Computed values

- orthorhombic AgGa₂SbTe₂ in Cmc2₁, No. 36: HSE06+D3 computed direct band gap 0.77 eV, density ρ 6.01 g cm⁻³, decomposition energy ΔEd (compound minus competing phases) 28 meV atom⁻¹
- monoclinic ClMoNbO₅ in Cm, No. 8: HSE06 hybrid DFT computed direct band gap 3.43 eV
- rhombohedral Cl₃Sc in R-3, No. 148: HSE06 hybrid DFT computed direct band gap 5.35 eV
- cubic GeMoRu in F-43m, No. 216: HSE06 hybrid DFT computed direct band gap 0.80 eV
- trigonal NaNi₂S₃ in P-3m1, No. 164: HSE06 hybrid DFT computed direct band gap 1.21 eV
- spinel Ga₂MgO₄: HSE06 hybrid DFT computed direct band gap 5.15 eV, density ρ 5.22 g cm⁻³, decomposition energy ΔEd (compound minus competing phases) 17 meV atom⁻¹; vs measured: density 5.298 g/cm³ (spinel, X-ray density)
- galena (PbS) in Fm-3m, No. 225: r2SCAN meta-GGA computed direct band gap 0.69 eV; vs measured: smallest direct gap 0.41 eV (rocksalt, 300 K)
- triclinic Ge₂SbSe₆Tl in P1, No. 1: HSE06 hybrid DFT computed direct band gap 2.10 eV
- rhombohedral CaS₄Sb₂ in R-3m, No. 166: HSE06 hybrid DFT computed direct band gap 1.47 eV
- monoclinic O₈ScTa₂Tb in P2, No. 3: HSE06 hybrid DFT (remark: 4f levels left out) computed direct band gap 5.92 eV
- rhombohedral C₃N₃TlZn in R-3c, No. 167: HSE06 hybrid DFT computed direct band gap 4.81 eV
- orthorhombic AcAl₂LaO₆ in Pmma, No. 51: HSE06 hybrid DFT computed direct band gap 5.17 eV, computed fundamental gap including spin–orbit effects 5.05 eV
- tetragonal MgMnSSe in P4/nmm, No. 129: HSE06 hybrid DFT computed direct band gap 2.88 eV
- trigonal PdPt₂Sn₃Zr₃ in P3m1, No. 156: HSE06 hybrid DFT computed direct band gap 1.79 eV
- monoclinic F₁₀GeHg₃Ti in P2₁, No. 4: HSE06 hybrid DFT computed direct band gap 3.43 eV
- monoclinic Cs₂Mo₂O₇ in P2₁/c, No. 14: r2SCAN meta-GGA computed direct band gap 3.65 eV
- monoclinic In₅KS₈ in C2/m, No. 12: HSE06 hybrid DFT computed direct band gap 2.40 eV
- GeBrCl in P3m1: HSE06 hybrid DFT computed direct band gap 3.30 eV
- K3TcO2(CN)4 in P-1: r2SCAN+rVV10 computed direct band gap 2.57 eV
- trigonal IPoSb in P3m1, No. 156: HSE06+D3 computed direct band gap 0.39 eV, density ρ 7.34 g cm⁻³, decomposition energy ΔEd (compound minus competing phases) -31 meV atom⁻¹
- BaMoO4 in P-6: HSE06 hybrid DFT computed direct band gap 4.08 eV; vs measured: BaMoO4 (scheelite, I41/a): optical gap 4.3 eV (powder, solid-state synthesis at 900 C, crystallite size 154 nm, UV-Vis absorption)
- KP7 in P21/m: HSE06 hybrid DFT computed direct band gap 2.00 eV
- monoclinic Hg₂O₁₂S₃Zn₂ in C2/c, No. 15: HSE06 hybrid DFT computed direct band gap 4.16 eV
- trigonal CaIr₂P₂ in P3₂21, No. 154: HSE06 hybrid DFT computed direct band gap 0.75 eV
- rhombohedral GaMg₃N₃ in R3m, No. 160: HSE06 hybrid DFT computed direct band gap 2.47 eV, density ρ 3.63 g cm⁻³, decomposition energy ΔEd (compound minus competing phases) 50 meV atom⁻¹
- trigonal AsI₂In₃Te₂ in P3m1, No. 156: HSE06 hybrid DFT computed direct band gap 1.22 eV
- InGaS3 in R3m: HSE06 hybrid DFT computed direct band gap 1.97 eV; vs measured: InGaS3 (P61): band gap 2.73 eV (imaging spectroscopic ellipsometry)
- orthorhombic Cu₂GeS₃ in Cmc2₁, No. 36: HSE06 hybrid DFT computed direct band gap 0.54 eV, density ρ 4.39 g cm⁻³, decomposition energy ΔEd (compound minus competing phases) 21 meV atom⁻¹; vs measured: Cu2GeS3 (Cc): band gap 1.59 eV (exciton photoluminescence); Cu2GeS3 (tetragonal): density 4.45 g/cm³
- rhombohedral Ag₃SbSe₃ in R3c, No. 161: HSE06 hybrid DFT computed direct band gap 1.73 eV
- cubic BeCu₃ScTe₄ in P-43m, No. 215: r2SCAN meta-GGA computed direct band gap 1.42 eV
- Sr2SnB6S12 in Cc: HSE06 hybrid DFT computed direct band gap 3.04 eV, computed fundamental gap including spin–orbit effects 3.00 eV
- monoclinic AgGe₂Se₄Tm in Cm, No. 8: HSE06 hybrid DFT (remark: 4f levels left out) computed direct band gap 0.96 eV